Computed values

Calculations on Al₃PAsSb (P3m1) with SCAN (remark: doubtful: it includes the strain energy of another functional's geometry) yield a formation energy from the elements of -0.5 eV/atom. With r²SCAN, we obtain for alpha-RuP₄ (P2₁/c) a formation energy from the elements of -0.5 eV/atom. With PBE+U, we obtain for EuRhSi (Pnma) a highest spin moment of any atom of 6.720 μ_B. Calculations on NaCl-type CdTe with PW91 yield a density of states within about 0.2 eV of the Fermi energy of 0.446 states/eV per atom and a Fermi velocity averaged over the Fermi surface of 5.412 10⁵ m/s. Calculations on fluorite-type PtAl₂ with LDA (VWN) yield a density of states within about 0.2 eV of the Fermi energy of 0.392 states/eV per atom and a Fermi velocity averaged over the Fermi surface of 9.961 10⁵ m/s. Calculations on Al₂GeSiO₇ (Cm) with GGA-PBEsol yield a calculated minimum direct band gap of 3.666 eV. Calculations on AgCu₂In (F4̄3m) with rev-vdW-DF2 yield a density of states within about 0.2 eV of the Fermi energy of 0.273 states/eV per atom and a Fermi velocity averaged over the Fermi surface of 12.78 10⁵ m/s. Calculations on KScZr₂O₆ (Amm2) with TPSS yield a calculated bandgap of 3.6 eV. With GGA-PBEsol, we obtain for ordered Sn₀.₀₆₂₅Si₀.₄₃₇₅Ge₀.₅ (P4̄m2) a unit cell dimension a of 3.966 Å, a lattice parameter c of 22.42 Å, a density ρ of 4.221 g/cm3, a mean nearest-neighbour distance of 2.417 Å, a shortest Sn–X distance (X in the first shell) of 2.577 Å and a longest Sn bond length in the first coordination shell of 2.577 Å. Calculations on Cs₄Au₆S₅ (P31m) (under uniaxial strain of +0.5% in the [0001] direction) with r²SCAN yield a volume per atom of 34 Å³ per atom. In experiments on unstrained Cs4Au6S5 (P31m), the volume is 32.04 Å³/atom (diffraction). Calculations on BaCaYTaO₆ (F4̄3m) with GGA-PBEsol yield a calculated minimum direct band gap of 3.301 eV. Calculations on Ta2NbN3 (Imm2) (+1.2% biaxial strain in the (001) plane) with GGA-PBEsol yield a volume per atom of 11 Å³ per atom.